Formula, Symmetry, System, Functional, Volume [Å³/atom], experiment
orthorhombic niobium molybdenum sulfide NbMoS4, Pmma, at 2 gigapascals, GFN1-xTB (tight binding), 16, -
Pb, Im-3m, -, LAK, 35, Pb (Fm-3m): volume 30.32 Å³/atom (diffraction)
rhombohedral ordered Ge0.1Si0.9, R3m, "ε_[0001] = +0.8%, uniaxial", Tersoff (force field), 20, -
Be4CuAl, F-43m, -3% biaxial strain in the (110) plane, GGA-PBE, 9, -
hexagonal magnesium selenide MgSe, P63mc, -, LDA, 26, -
Ni3Cu3Sn2, Pm, at 6 GPa, GGA-PBE, 13, -
gamma-InSe, R3m, "ε_[11-20] = +0.75%, uniaxial", PET-MAD-S 1.6+D3(BJ) (machine-learned potential), 29, -
tetragonal bismuth scandium aluminum oxide BiScAl2O6, I-42m, at 2 gigapascals, GGA-PBEsol, 10, -
La2AlInGeSi, Imm2, +1.5% uniaxial strain along [100], PET-OMat-S (machine-learned potential), 25, -
monoclinic HfSnGe2O8, P2/m, -, GGA-PBE, 11, -
orthorhombic ordered Sr0.5Ca0.5TiO3, Cmcm, (001) in-plane biaxial strain of +1%, GGA-PBEsol, 12, -
RuS2, P63/mmc, -, LDA, 17, RuS2 (Pa-3): volume 14.72 Å³/atom (diffraction)
orthorhombic ordered Ta0.4Nb0.6N, Immm, -, GGA-PBEsol, 11, -
cubic lead magnesium iron hydride PbMgFeH6, F-43m, at 12 gigapascals, GGA-PBEsol, 8, -
tetragonal NaSr2SiI, P4mm, "ε_[001] = +1%, uniaxial", GGA-PBEsol, 42, -
hexagonal tantalum germanide TaGe, P63/mmc, -, GGA-PBEsol, 22, -
trigonal strontium zinc nitride SrZn2N2, P-3m1, -, PBE+D3(BJ), 13, -
rhombohedral ordered ZnS0.4Se0.4Te0.2, R3m, -, PET-OMat-S+D3(BJ) (machine-learned potential), 22, -
cubic strontium europium titanium oxide SrEuTi2O6, Fm-3m, at 12 gigapascals, GGA-PBEsol, 11, -
rhombohedral In6AlSb5As2, R3m, -, revPBE, 35, -
monoclinic LiNiBO3, Cc, -, PBE+U, 10, -
FeSi-type MnSi, -, -, GGA-PBE, 12, volume 11.82 Å³/atom (diffraction)
trigonal magnesium cadmium mercury selenide MgCdHgSe3, P3m1, -, PBEsol+D3(BJ), 27, -
CsCl-type HfPd, -, -, PET-OMat-S (machine-learned potential), 18, -
antifluorite Mg2Sn, -, -, LAK, 27, volume 25.80 Å³/atom (diffraction)
B1 PbTe, -, (111) in-plane biaxial strain of +1.6%, PET-OMat-S (machine-learned potential), 36, unstrained PbTe (Fm-3m): volume 29.18 Å³/atom (diffraction)
kyanite (Al2SiO5), -, -, SevenNet-l3i5 (machine-learned potential), 9, volume 9.17 Å³/atom (diffraction)
monoclinic ordered MoS1.5Se0.5, P2/m, -, PBE+D3(BJ), 18, -
ScInS2Te, Imm2, -, r²SCAN, 33, -
Al3GaO6, R32, R32 order with 39% unlike pairs, MACE-MPA-0 (machine-learned potential), 9, -
ZrTaGe2, Immm, -, GGA-PBE, 18, -
Cu2O, Pn-3m, -, rigid-ion Morse (force field), 13, volume 12.96 Å³/atom (diffraction)